DFT results

LDA run on infinite-layer CaCuO2, [110] axis strained by +1.5%, remaining dimensions unchanged (remark: without LO-TO splitting) finished: highest-frequency Γ mode without LO–TO splitting = 605 cm⁻¹; vs measured: CaCuO2 (infinite-layer, P4/mmm): highest zone-centre phonon 573 cm⁻¹ (film, 300 K, infrared reflectivity)
BEEF-vdW run on Ru2Si (space group P-62m, No. 189) finished: calculated E_gap = 0.0 eV
B3LYP run on CaS2Sn (space group P4/mmm, No. 123), -3% (001) biaxial strain finished: volume = 24 Å3/atom
r2SCAN run on L1₁-ordered CuPt, at 9 gigapascals finished: lowest q = 0 optical phonon frequency ν_opt (minus sign if imaginary) = 121.7 cm⁻¹
WC run on Sr3In4 (space group Immm) (remark: doubtful: it relaxed to a cell whose proportions differ from the given one's by over 8%; without LO-TO splitting) finished: highest-frequency Γ mode without LO–TO splitting = 159 cm⁻¹
HSE06@PBE run on barium diselenide (space group I4/mmm, No. 139) finished: calculated minimum direct energy gap = 1.963 eV
AM05 run on TaW5 (space group Cmmm) finished: mean density of states in a window of roughly ±0.2 eV centred on EF = 0.371 states/eV per atom
PET-MAD-S 1.6 (machine-learned potential) run on AsNSr6 (space group C2/m, No. 12) (remark: without LO-TO splitting) finished: highest-frequency Γ mode without LO–TO splitting = 282 cm⁻¹
HSEsol run on ZnGeO3 (space group R-3), on the lattice of ZnHfO3 finished: calculated E_gap = 2.6 eV
r2SCAN+D3(BJ) run on C2GeSi (space group P-6m2, No. 187), at 4.5 gigapascals finished: volume = 13 Å3/atom
PBEsol run on AuCaSiZn2 (space group I4mm, No. 107) finished: mean density of states in a window of roughly ±0.2 eV centred on EF = 0.314 states/eV per atom, isotropic shear modulus μ (Hill approximation) = 36.54 GPa, VRH-averaged elastic modulus E = 95.94 GPa, stiffness matrix element C11 = 140.6 GPa, stiffness matrix element C12 = 34.78 GPa, stiffness matrix element C13 = 69.16 GPa
WC+SOC run on LiBeZrAu (space group F-43m) finished: average electron effective mass = 1.01 m0
PBEsol run on CuIr (space group I41/amd, No. 141), constrained to the IrRh lattice finished: basal-plane resistivity scaling figure of merit (ρ0λ) = 8.566 10⁻¹⁶ Ω m², out-of-plane (c-axis) ρλ product = 10.85 10⁻¹⁶ Ω m²
r2SCAN run on Cd2HgSTe2 (space group Imm2, No. 44) finished: formation energy from the elements = -0.5 eV per atom
HSE06 run on BeCdS4Zn2 (space group Cm, No. 8) finished: calculated minimum direct energy gap = 3.232 eV
optB86b-vdW run on Bi4Se2S (space group R-3m) finished: mean density of states in a window of roughly ±0.2 eV centred on EF = 0.123 states/eV per atom